DFT results

crystal & symmetry & system & theory & remark & result & experiment \\
\hline
Pb$_6$STe$_5$ & C2/m, #12 & - & DFT-r2SCAN & - & computed direct band gap 1.016 eV & - \\
ordered Sc$_{0.5}$Ga$_{0.5}$N & P$\bar{3}$m1, #164 & on the lattice of InGaN2 & DFT-HSE06 & - & computed direct band gap 2.014 eV; median energy of optical transitions 6.431 eV & - \\
lithium bismuth oxide (Li$_3$BiO$_4$) & I$\bar{4}$3m, #217 & on the lattice of Li3NbO4 & MGGAC & - & computed direct band gap 2.647 eV & - \\
sodium lithium copper carbide (Na$_2$LiCu$_3$C$_6$) & R32, #155 & - & DFT-r2SCAN & - & computed direct band gap 1.766 eV & - \\
ReSTe & F$\bar{4}$3m, #216 & - & SCAN0 & - & computed direct band gap 1.849 eV & - \\
cadmium metastannate (CdSnO$_3$) & R$\bar{3}$c, #167 & - & DFT-r2SCAN & - & computed direct band gap 1.485 eV & CdSnO3 (Pnma): optical gap 3.0 eV (at an unstated temperature) \\
ordered Ga$_{0.6}$Al$_{0.4}$P$_{0.8}$As$_{0.2}$ & R3m, #160 & on the lattice of In3Al2P4As & DFT-HSE06 & - & computed direct band gap 1.379 eV & - \\
copper tin telluride (Cu$_2$SnTe$_3$) & Imm2, #44 & - & DFT-HSE06 & doubtful & computed direct band gap 0.294 eV & - \\
SrCaSb & I4/mmm & - & DFT-r2SCAN & - & computed direct band gap 0.394 eV & - \\
TlGaSSe & P3m1 & - & HSE06+D3 & - & computed direct band gap 0.944 eV & - \\
C$_4$H$_4$I$_2$ZnN$_2$ & Imma, #74 & at 6 GPa & HSE06+D3(BJ) & - & computed direct band gap 2.077 eV; hole conductivity effective mass (directional harmonic mean) 0.432 mₑ & - \\
GeH$_2$Cl$_2$ & C2/m, #12 & - & MS0 & - & computed direct band gap 3.452 eV & - \\
ScSH & P-6m2 & - & HSEsol & - & computed direct band gap 1.551 eV & - \\
ordered Ba$_{0.5}$Ca$_{0.5}$TiO$_3$ & Pmm2, #25 & on the lattice of BaSrTi2O6 & GW (G₀W₀@PBE) & - & computed direct band gap 4.213 eV & - \\
potassium nickel hydride (K$_2$NiH$_4$) & I4/mmm, #139 & - & DD-r2SCANH & - & computed direct band gap 4.832 eV & - \\
SrCaTeO5 & P1 & - & DFT-HSE06 & - & computed direct band gap 4.757 eV & - \\
ZrSe3 & P21/m & +1.6% uniaxial strain along [001], other dimensions held & HSE06+D3 & - & computed direct band gap 1.356 eV; energy difference ΔE with respect to the unstrained lattice 0.398 meV per atom; uniaxial tensile stress (negative in compression) 0.397 GPa & - \\
silicon monotelluride (SiTe) & Imma, #74 & - & HSE06+D3(BJ) & doubtful & computed direct band gap 0.243 eV & - \\
stannite copper cadmium germanium selenide & I$\bar{4}$2m, #121 & -1.5% biaxial strain in the (100) plane & DFT-HSE06 & - & computed direct band gap 0.932 eV; energy difference ΔE with respect to the unstrained lattice 2.185 meV per atom; mean biaxial stress (tension positive) -0.991 GPa & unstrained Cu2CdGeSe4 (α, stannite type, I-42m): band gap 1.29 eV \\
C$_4$H$_{12}$F$_4$O$_2$Te$_2$Pb$_2$ & P$\bar{1}$, #2 & at 4.5 GPa & mBEEF & - & computed direct band gap 3.458 eV & - \\
scandium aluminum chloride (ScAlCl$_6$) & - & 2D sheet, +1.5% biaxial strain in its plane & DFT-HSE06 & - & computed direct band gap 5.351 eV & - \\
ordered Zr$_{0.2}$Ti$_{0.8}$O$_2$ & P$\bar{3}$m1, #164 & - & HISS & - & computed direct band gap 4.893 eV & Zr0.2Ti0.8O2 (I41/amd): band gap 3.29 eV (nanostructure, UV/vis spectroscopy) \\
δ-GaSe & P63mc & - & vdW-DF-cx & - & computed direct band gap 1.098 eV & GaSe (P63mc): band gap 3.5 eV (film, 1 layer, 77 K, scanning tunnelling spectroscopy) \\
C2H6Hg & P21/c & +3.38% shear strain between [001] and [010] & DD-r2SCANH & - & computed direct band gap 6.899 eV & - \\